Simulation summary

Within r²SCAN, the (001) surface of Mg5In6Ga [Immm] (6.7 Å film) is found to have a work function Φ of 4.01 eV.
Within MACE-MPA-0 (machine-learned potential), a (110)-oriented Ca₂LaNi surface [P4mm] (t_film = 5.0 Å) is found to have a surface energy γ of 0.43 J/m².
Ti₂MoWCo₆Pt₆ [I4̄2m] was studied in PBEsol+DMFT, where its long-time d-shell moment in the paramagnet (maximum over sites) equals 1.019 μB, its instantaneous d-shell moment (maximum over sites) equals 1.790 μB and its quasiparticle mass renormalization equals 1.961.
Within DD-PBE0, a neutral Se monovacancy (next to 2 Cd and 2 Zn) in Mg₂CdZn₂Se₅ [I4̄m2] (cell size N_atoms = 30) is found to have a theoretical largest Eg near the Fermi energy of 2.656 eV and a theoretical energy gap between occupied and unoccupied states of 2.656 eV.
Within rVV10, Hg3InGa2Te3I3 [P31m] is found to have a conduction-band effective mass of 0.13 mₑ.
Within r²SCAN, a neutral Al monovacancy in ZrRhAl₂ [P4/mmm] (cell size N_atoms = 32) is found to have an average outward breathing displacement of the defect's nearest neighbours of 0.006 Å and a maximum atomic displacement in the host lattice of 0.068 Å.
A neutral Nb vacancy in NbVP [P31m] (27-atom cell) was studied in HSE03, where its near-Fermi-level density of states (DOS, window half-width ≈ 0.4 eV) equals 0.613 states/eV per atom.
Within r²SCAN, Cd3Zn14AuSe12Te6 [Cm] is found to have an a-axis length of 15.59 Å, a b of 12.30 Å and a unit-cell parameter c of 9.986 Å.
The (11-20) surface of Y3C [R-3m] (8.9 Å film) was studied in r2SCAN+SOC, where its work function Φ equals 2.95 eV.
Within r²SCAN, a neutral H interstitial defect in YPt₉Ga₂ [P4/mmm] (24-atom cell, chemical potentials of the pure elements) is found to have a defect formation energy of 0.11 eV.
a (0001)-oriented Zr₃NO surface [R3̄] (t_film = 10.4 Å) was studied in HISS (remark: doubtful: it includes the strain energy of another functional's geometry), where its surface energy γ equals 1.89 J/m².
Within r²SCAN, Ca₂Pd₃AuSi₄ [P4̄m2] is found to have a near-Fermi-level density of states (DOS, window half-width ≈ 0.4 eV) of 0.441 states/eV per atom.
An ultrathin sheet of Zr₂TiSe₆ [P3̄1m] (1-layer) was studied in r²SCAN, where its theoretical bandgap energy equals 0.44 eV.
Ca₂ZnN₂ [I4/mmm] was studied in HSE06@PBE, where its theoretical bandgap energy equals 1.84 eV. Measurements on Ca2ZnN2 (I4/mmm) find a band gap of 1.6 eV (crystalline Ca2ZnN2, powder).
TlKS [Pnma] was studied in SCAN, where its conduction-band effective mass equals 0.56 mₑ.
A neutral Ra vacancy in Li2RaGeSe4 [I-42m] (32-atom cell) was studied in MS-PBEl, where its maximum local spin moment equals 0.142 μB.
Within LAK, GaSiO₃ [P3̄1m] is found to have a mean atomic volume of 11.7 Å^3/atom.
Within r²SCAN, a Bi substitutional on Te in Cu₂ZnSiS₂Te₂ [Fmm2] (substitution level 1/8) is found to have a ΔE_sub of 1.35 eV.
Within HISS, a (100)-oriented Zn₂CdTe₃ surface [Cmc2₁] (t_film = 6.6 Å) is found to have an IP of 6.36 eV.
A neutral B interstitial defect in Al₅Ge [Cmmm] (cell size N_atoms = 36) was studied in PBEsol, where its near-Fermi-level density of states (DOS, window half-width ≈ 0.4 eV) equals 0.393 states/eV per atom.
Within r²SCAN, a N substitutional on O (next to 2 As and 1 Ru) in RuAsO₄ [I4₁md] (substitution level 1/16) is found to have a near-Fermi-level density of states (DOS, window half-width ≈ 0.4 eV) of 0.364 states/eV per atom.
A neutral S monovacancy (site 4 of 4) in Hf₂PtS₄Se₂ [P3m1] (36-atom cell, chemical potentials of the pure elements) was studied in LAK (remark: doubtful: it includes the strain energy of another functional's geometry), where its defect formation energy equals 4.45 eV.
Within r²SCAN, a (112̄0)-oriented Ti₄C₂AsP surface [P6̄m2] (t_film = 6.3 Å) is found to have a work function Φ of 4.03 eV.
A neutral Pd interstitial in SrPd2InSi [P4/nmm] (30-atom cell, from the pure elements) was studied in r2SCAN+D3(BJ), where its defect formation energy equals 0.84 eV.